Computed values

crystal & symmetry & theory & cell volume per atom [A^3/atom] & measured \\
\hline
KN$_3$ & P4/mmm & DFT (PBEsol) & 17 & KN3 (I4/mcm): volume 16.62 Å³/atom (diffraction) \\